First-principles data

| Formula | Space group | Case | Theory | Remark | Resistivity ρ at 300 K [μΩ-cm] | observed |
|---|---|---|---|---|---|---|
| Lu1 Pd2 Sn1 | Fm-3m | +2.25% shear strain between [001] and [110] | r²SCAN | - | 42.9 | unstrained Lu1 Pd2 Sn1 (Fm-3m): resistivity = 64.4 μΩ cm (polycrystal, 300 K, ac van der Pauw four-probe) |
| Cu1 Ni1 Rh1 Ta1 | I-4m2 | - | PBEsol | - | 11.7 | - |
| WVSiGe3 | Cm | - | PBEsol | - | 17.5 | - |
| Al4 Ba1 Sr1 | Imm2 | - | PBEsol | - | 29.4 | - |
| Ir2 Sc1 Ti1 | Cmmm | - | PBEsol | - | 21.0 | - |
| Al1 Ge1 Sr1 Zn2 | I4mm | - | PBEsol | - | 16.4 | - |
| Ag1 Ti1 Zr4 | P4/mmm | - | PBEsol | - | 89.0 | - |
| Ge4 Mo1 Nb1 | C2/m | - | PBEsol | - | 18.2 | - |
| TaWMo2N4 | P-3m1 | at 6 GPa | PBEsol | - | 13.4 | - |
| Hf1 Mo2 Ti1 | P4/mmm | - | PBEsol | doubtful | 43.7 | - |
| C3 Ta1 V5 | R3 | on the lattice of TaNb5C3 | r²SCAN | doubtful | 181.2 | - |
| strontium disilicide | P6_3mc | on the lattice of BaSi2 | r²SCAN | doubtful | 46.9 | - |